Simulation summary

* Ba$_{2}$Zn$_{2}$AsSbF$_{2}$ (P4mm): HSE06 hybrid DFT conduction-band effective mass 0.19 m_e
* Zr$_{4}$AgAu$_{3}$Zn$_{4}$ (Imm2): GGA-PBEsol density of states within about 0.4 eV of the Fermi energy 0.552 states/eV per atom, G$_{VRH}$ 55.57 GPa, isotropic Young's modulus in the Voigt–Reuss–Hill (VRH) scheme 146.3 GPa, Γ-point frequency of the computational cell's topmost phonon branch 231.4 cm-1, excess enthalpy over a mechanical mixture of P$\bar{6}$m2 ZrAgZn and P$\bar{6}$m2 ZrAuZn -0.953 meV per atom, polycrystalline Poisson's ratio ν (Hill average) 0.316
* In4N3As (P3m1), -3.6% uniaxial strain along [0001]: r2SCAN+D3(BJ) σ$_{uniaxial}$ (tensile > 0) -4.833 GPa
* ZrSnS$_{2}$Te$_{2}$ (P3m1): HSE06+D3(BJ) calculated band gap 0.00 eV
* TiMo$_{2}$AlC$_{2}$ (P6$_{3}$/mmc): rev-vdW-DF2 (remark: doubtful: it includes the strain energy of another functional's geometry) enthalpy of formation -0.53 eV per atom
* NbRuRhAl (I-4m2): GGA-PBEsol C13 200.8 GPa, C33 301.9 GPa, C44 102.9 GPa, polycrystalline Poisson's ratio ν (Hill average) 0.331, longitudinal acoustic velocity (polycrystalline average) 6.205 km/s, polycrystalline transverse sound velocity 3.116 km/s
* 15R-ZnS (R3m): HSE06 hybrid DFT calculated direct band gap 3.438 eV; vs experiment: ZnS (β, F-43m): band gap = 3.6 eV (0 K)
* SrMgCdH6 (P312): GGA-PBEsol conduction-band effective mass 0.45 m_e
* AuPd (P3m1): DFT-LDA mean atomic volume 15.5 Å³ per atom
* La$_{2}$Zn$_{2}$PSbO$_{2}$ (P4mm): GGA-PBEsol mean atomic volume 19.0 Å³ per atom
* rock-salt CdSe, (001) biaxial strain, ε = +2%: HSE12 (remark: doubtful) calculated direct band gap 2.060 eV; vs experiment: unstrained CdSe (P63mc): band gap = 1.7 eV (300 K)
* MnSc$_{2}$O (R3m): SevenNet-l3i5 (machine-learned potential) (remark: doubtful: it relaxed to a cell whose proportions differ from the given one's by over 8%) lowest zone-center optical phonon frequency (negative if imaginary) 105.6 cm-1
* Ta2VSi2Ge (Cmmm): N12 mean atomic volume 14.9 Å³ per atom
* Au$_{4}$Sn$_{2}$Se$_{3}$STe$_{2}$ (P1): GGA-PBEsol calculated band gap 0.36 eV
* CaCu$_{4}$In (F$\bar{4}$3m): r2SCAN meta-GGA density of states within about 0.2 eV of the Fermi energy 0.444 states/eV per atom, G$_{VRH}$ 41.32 GPa, isotropic Young's modulus in the Voigt–Reuss–Hill (VRH) scheme 108.5 GPa, C11 139.1 GPa, C12 75.06 GPa, C44 49.03 GPa
* Zn$_{2}$P$_{2}$O$_{7}$ (C2/c): SevenNet-0 (machine-learned potential) mean atomic volume 11.8 Å³ per atom; vs experiment: volume = 10.96 Å³/atom (diffraction)